| compound | space group | theory | atomic volume [Å³/atom] | measured |
|---|---|---|---|---|
| calcium hafnium zirconium sulfide (Ca₄Hf₃ZrS₁₂) | Pm | DFT (PBEsol) | 20.8 | - |
| Ga-Cu compound Ga₂Cu | Fm3̄m | DFT (PBEsol) | 15.9 | Ga2Cu (P4/mmm): volume = 15.59 Å³/atom (diffraction) |
| Mo₂N (dimolybdenum nitride) | R3̄m | PET-OMat-S (machine-learned potential) | 12.1 | Mo2N (I41/amd): volume = 11.76 Å³/atom (diffraction) |
| indium aluminum nitride (InAlN₂) | Pmn2₁ | DFT-LDA | 12.5 | - |
| TiHfCN | P4/mmm | PET-MAD-S 1.6 (machine-learned potential) | 11.0 | - |
| NaLiTaNbO6 | R3 | MACE-MPA-0 (machine-learned potential) | 12.5 | - |
| cadmium mercury selenide (CdHg₂Se₃) | P3m1 | Stillinger-Weber (force field) | 28.0 | - |
| zirconium tungsten ruthenium silicide (Zr₃WRu₂Si₃) | Amm2 | DFT (PBE) | 16.3 | - |